Compound	Space group	Case	experimental value	Functional	Remark	Result
AlB2-type TaB2	P6/mmm	-	bulk modulus = 336.3 GPa (AlB2-type hexagonal, powder, equation of state from high-pressure X-ray diffraction)	GGA-PBE	-	bulk modulus B 305 GPa
CuSO4	Pnma	-	refractive index = 1.733 (chalcocyanite, at 589 nm)	HSEsol	of the electrons alone, at long wavelengths	refractive index n 1.74; n$_{max}$ − n$_{min}$ 0.0210
orthorhombic Ni$_{4}$B$_{3}$	#62	-	formation enthalpy = -179.1 kJ/mol, or -0.2652 eV/atom (orthorhombic, 298 K)	r2SCAN0	-	formation enthalpy -0.16 eV per atom
orthorhombic MnEuO$_{3}$	-	-	-	r2SCAN+U	-	net magnetization 2.00 μB/atom
marcasite-type RuAs2	Pnnm	-	a = 5.41, b = 6.17 Å (on the paper's own axes)	PBE+D3	-	lattice parameter a 5.436 Å; unit-cell parameter b 6.181 Å; lattice parameter c 2.967 Å
spinel Cr$_{2}$ZnSe$_{4}$	-	-	saturation moment per atom = 0.82 μB (spinel, in a saturating field, 5 K, magnetometry)	rVV10	-	net magnetization 0.86 μB/atom
orthorhombic VCuLiO$_{4}$	-	-	ordered moment = 0.31 μB (orthorhombically distorted inverse spinel, single crystal, for Cu, elastic neutron diffraction)	revPBE	it relaxed far from the starting structure	spin magnetic moment of Cu 0.56 μB
HfAg	P4/nmm	-	-	PBE0	-	average volume per atom 19.6 Å³ per atom
hcp Ru	P63/mmc	-	C33 = 624.2 GPa (hcp), C44 = 189.1 GPa, C66 = 187.4 GPa (hexagonal, single crystal, 298 K)	RPBE	-	elastic stiffness c33 611 GPa; elastic stiffness c44 178 GPa; elastic stiffness c66 185 GPa
half-Heusler CoTiSb	-	-	-	HSE06+D3	-	calculated min. direct gap 2.58 eV
demicheleite-(Cl) (BiSCl)	Pnma	on the r2SCAN+rVV10 structure	band gap = 1.89 eV (SbSI type)	r2SCAN0	-	calculated band gap 3.43 eV
La4Cu6MnS10	P-1	on the r2SCAN structure	-	HISS	-	calculated band gap 2.88 eV